First-principles data

| Compound | Space group | System | experimental value | Functional | Remark | Result |
|---|---|---|---|---|---|---|
| orthorhombic ZrHfMn | Imma | - | - | r2SCAN+rVV10 | doubtful: it includes the strain energy of another functional's geometry | formation energy from the elements 0.12 eV per atom |
| InGa2Sb2As | Imm2 | - | - | PET-MAD-S 1.6 (machine-learned potential) | - | min. optical phonon freq. at Γ (imag. as negative) 50.14 1/cm |
| cubic yttrium monotelluride (YTe) | F-43m | - | - | r²SCAN | - | density of states within about 0.2 eV of the Fermi energy 0.610 states/eV per atom; average v_F 5.047 10⁵ m/s; energy per atom referenced to the P-6m2 structure 396.2 meV per atom |
| rhombohedral Ge₃Si₂ | R3m | - | - | PBE | - | directionally averaged hole effective mass (harmonic mean) 0.088 mₑ |
| monoclinic Pt₂Al₉ | P2₁/c | +1.5% (001) biaxial strain | - | PET-OMat-S (machine-learned potential) | - | V/N 17.0 Å^3/atom |
| trigonal Cd₇ZnSe₈ | P3m1 | - | - | Stillinger-Weber (force field) | - | min. optical phonon freq. at Γ (imag. as negative) 24.69 1/cm |
| orthorhombic SrCaH₄ | Pmn2₁ | - | - | PBE | - | formation energy from the elements -0.54 eV per atom |
| tetragonal zirconium silicate (ZrSiO₄) | P-42₁m | - | ZrSiO4 (I41/amd): formation enthalpy = -2034 kJ/mol | PBE | - | formation energy from the elements -2.82 eV per atom |
| trigonal WMoS₂Te₂ | P3m1 | - | - | PBE+D3(BJ) | - | a-axis length 3.320 Å; cell parameter along the c axis 12.96 Å; mass per unit volume 8.043 g cm⁻³; average nearest-neighbour interatomic distance 2.519 Å; shortest Mo nearest-neighbour distance 2.420 Å; distance from molybdenum to the furthest atom in its first coordination sphere 2.707 Å |
| tetragonal WReO₆ | P4/mmm | +1.5% (001) biaxial strain | - | SevenNet-0 (machine-learned potential) | - | E_strained − E_unstrained 12.09 meV per atom; mean in-plane stress (negative in compression) 8.950 GPa |
| A15 Ta₃Au | - | +0.75% (001) biaxial strain | - | LDA | - | density of states within about 0.2 eV of the Fermi energy 1.362 states/eV per atom; E_strained − E_unstrained 3.070 meV per atom; mean in-plane stress (negative in compression) 3.754 GPa |
| MnAsO2F2 | C2/c | - | - | PBE+U | - | formation energy from the elements -2.20 eV per atom |
| rhombohedral CuInF₄ | R-3m | - | - | LDA | doubtful: it includes the strain energy of another functional's geometry | formation energy from the elements -1.99 eV per atom |
| orthorhombic HfTaNb₂Si₄ | Pmmm | - | - | PBE | - | V/N 16.3 Å^3/atom |
| monoclinic La₄PdNiO₈ | C2/m | at p = 1.5 GPa | - | PET-OMat-S (machine-learned potential) | not the ground state | V/N 14.8 Å^3/atom |
| rhombohedral Li₄Cr₃NiO₈ | R-3m | - | - | PBEsol | not the ground state; doubtful | density of states within about 0.4 eV of the Fermi energy 0.306 states/eV per atom; spin polarization around the Fermi energy 94.93 % |